Crystal	Space group	System	Theory	Remark	Result	measured
GaAlAsSb	P3m1	(11-20) surface, 8.4 Å film	PBE	-	mean distance to the nearest neighbour 2.514 Å; distance between the film's outermost nuclei 7.199 Å; shortest distance between two atoms 2.443 Å	-
ScNbB₄	Pmmm	-	PBE	-	lattice constant a 3.105 Å; lattice constant b 3.400 Å; lattice constant c 5.391 Å	-
iron diarsenide	Pnnm	(100) surface plane, 7.9 Å thick layer	PBEsol	doubtful	mean distance to the nearest neighbour 2.280 Å; distance between the film's outermost nuclei 7.206 Å; shortest distance between two atoms 2.245 Å	-
HfTiGe₂Si₂	F222	-	PBEsol	-	density of states within about 0.4 eV of the Fermi level 0.352 states/eV per atom	-
ZrTa	Cmmm	(010) surface plane, 14.3 Å thick layer	PBEsol	-	calculated band gap 0.00 eV	-
In₂Al₄AsP₅	P3m1	-	PBEsol	-	volume 22.4 Å³ per atom	-
Hf₂CoCuGe₂	R3m	(112̄0) surface plane, 6.2 Å thick layer	r²SCAN	-	work function 4.32 eV	-
Mo2N	R-3m	(10-11) surface, 9.8 Å film	MACE-MPA-0 (machine-learned potential)	-	surface energy 1.74 J/m²	-
SnGe7	R3m	Bi substituting for Sn, 1 in 4	PBEsol	-	lattice constant a 4.111 Å; lattice constant c 40.50 Å; mean distance from the doped site to its 4 nearest neighbours 2.711 Å; change in volume per atom 1.359 %	-
Ba₂ZrSnO₆	P4/mmm	-	PBEsol	-	shear modulus (Hill average) 96.20 GPa; Young's modulus (Hill average) 240.1 GPa; elastic constant C11 286.9 GPa; elastic constant C12 107.4 GPa; elastic constant C13 85.21 GPa; elastic constant C33 300.0 GPa	-
Ti₂GaAl	Pmmm	-	PET-OMat-S (machine-learned potential)	-	formation energy -0.44 eV per atom	-
indium monoantimonide	-	(110) surface plane, 9.1 Å thick layer	LDA	-	mean distance to the nearest neighbour 2.788 Å; distance between the film's outermost nuclei 7.480 Å; shortest distance between two atoms 2.775 Å	-
aluminum trichloride	-	2D sheet	HSE06+D3(BJ)	-	calculated widest gap near the Fermi level 7.004 eV; calculated gap between filled and empty levels 7.004 eV	-
Cu₅ZnS₄Te₂	P3m1	-	PBE+D3(BJ)	-	formation energy -0.18 eV per atom	-
Ru₂GeSi	P4/mmm	-	rVV10	-	density of states within about 0.2 eV of the Fermi level 0.169 states/eV per atom	-
CsKBr₂	P4/mmm	-	PBE+D3	-	calculated band gap 3.86 eV	-
NaBS2	P21/c	(010) surface, 8.2 Å film	PBEsol	-	ionization energy 5.14 eV	-
CuPt	P4/mmm	neutral Cu vacancy (next to 12 Cu), 24-atom cell	r2SCAN+rVV10	-	density of states within about 0.4 eV of the Fermi level 0.749 states/eV per atom	-
niobium(III) nitride	I4₁md	(110) surface plane, 7.2 Å thick layer	PBEsol	-	ionization energy 2.87 eV	-
V₆BiSb₃	R3m	-	PBEsol	-	calculated band gap 0.00 eV	-
ZrSiC₂	P3m1	vanadium incorporated on the Si sublattice (site 2 of 2), 1 out of 8	r²SCAN	-	lattice constant a 3.337 Å; lattice constant c 11.10 Å; mean distance from the doped site to its 4 nearest neighbours 2.002 Å; change in volume per atom 0.202 %	-
wurtzite copper monochloride	P6₃mc	(101̄0) surface plane, 9.7 Å thick layer	PBEsol	-	electron affinity 4.21 eV	-
Ga2NAs	P3m1	neutral As vacancy, 36-atom cell	PBE	-	mean outward shift of the defect site's first shell of neighbours -0.389 Å; largest shift of a host atom 0.441 Å	-
ZrNbO4	P-4m2	neutral Zr vacancy, 24-atom cell, from the pure elements	SCAN	doubtful: it includes the strain energy of another functional's geometry	formation energy 4.84 eV	-
Cs₄NaAgTa₂S₈	F222	-	PBE	doubtful: it includes the strain energy of another functional's geometry	energy of mixing from Cs2AgTaS4 and Cs2NaTaS4 in the Fddd structure 13.56 meV/atom	-
ferroelectric lithium metaniobate	R3c	(112̄0) surface plane, 7.6 Å thick layer	PBE	-	electron affinity 4.56 eV	LiNbO3 (R3c): electron affinity = 1.5 eV
Li₃In₂CoO₆	C2/m	-	r²SCAN	-	energy of mixing from LiCoO2 and LiInO2 in the R-3m structure 35.88 meV/atom	-
hafnium titanate	Pmn2₁	(100) surface plane, 5.9 Å thick layer	HSEsol	-	ionization energy 8.76 eV	-
Cu₃Al	Pmmn	(100) surface plane, 4.2 Å thick layer	PBEsol+D3(BJ)	-	density of states within about 0.2 eV of the Fermi level 0.374 states/eV per atom	-
La₃Te₂S	I4/mmm	-	WC	-	density of states within about 0.4 eV of the Fermi level 0.553 states/eV per atom	-
LiAlO2	P41212	-	rigid-ion Morse (force field)	-	volume 10.0 Å³ per atom	volume = 10.52 Å³/atom (diffraction)
GeSi₂N₄	P2₁/m	(010) surface plane, 4.4 Å thick layer	optB88-vdW	-	electron affinity 5.42 eV	-